We ran PBEsol on Ba2SiSe2S2 (No. 11) and found that its energy of mixing ΔE_mix (reference states: Ba2SiSe4 and Ba2SiS4, both in space group P21/m) is 20.02 meV atom⁻¹.

We ran r2SCAN on HfZrAuAg (No. 99) and found that its N(E) within ~0.2 eV of EF is 0.499 states/eV per atom and its ⟨vF⟩ is 4.755 10⁵ m/s.

When the neutral Al_As defect (site 3 of 7) in InGa3Al3As7 (No. 160) (42-atom cell, from the pure elements) is calculated with AM05 (remark: doubtful: it includes the strain energy of another functional's geometry), the defect formation energy is 2.75 eV.

We ran LDA on the neutral O_i defect in Na2YAgI6 (No. 146) (30-atom cell) and found that its calculated width of the largest electronic gap close to EF is 2.173 eV and its calculated E_gap (HOMO-LUMO) is 2.173 eV.

When the (11-20) surface of K4CdBi2 (No. 166) (15.2 Å film) is calculated with N12-SX, the calculated E_gap is 0.66 eV.

We ran r2SCAN on the (11-20) surface of Mg2PbS3 (No. 164) (3.8 Å film) and found that its surface energy is 0.36 J/m2.

When the Bi_Ge defect in ThFe2Ge2 (No. 139) (1 in 10) is calculated with r²SCAN+rVV10, the substitution energy is 1.98 eV.

We ran GFN1-xTB (tight binding) on MgAg2I4 (I-42m) and found that its electron band mass is 0.51 m0.

In experiments on undoped LuVO4 (I41/amd), the band gap is 3.79 eV (normal-incidence reflectance maximum). We ran PBEsol on Ir substituting for V in LuVO4 (C2/c) (1 in 4) (remark: doubtful) and found that its calculated width of the largest electronic gap close to EF is 0.572 eV.

We ran r2SCAN on the neutral V_Nb defect (next to 5 Al, 7 Co and 4 Nb) in NbCoAl (No. 38) (36-atom cell) and found that its avg. 1NN radial relaxation around the defect (+ outward, − inward) is -0.024 Å and its max. displacement of host atoms is 0.277 Å.

When MoCu2Ru2Ni3 (No. 25) is calculated with r2SCAN, the ρ is 10.17 g/cm³, the mean NN distance is 2.534 Å, the lattice constant a is 2.577 Å, the cell length b is 8.314 Å, the lattice parameter c is 4.584 Å and the average distance between Ru and its 12 nearest neighbours is 2.598 Å.

When BaAgInP2 (No. 12) is calculated with PET-OMat-S (machine-learned potential), the wavenumber of the lowest-lying optical phonon at the Brillouin zone centre (negative if imaginary) is 36.06 cm^-1.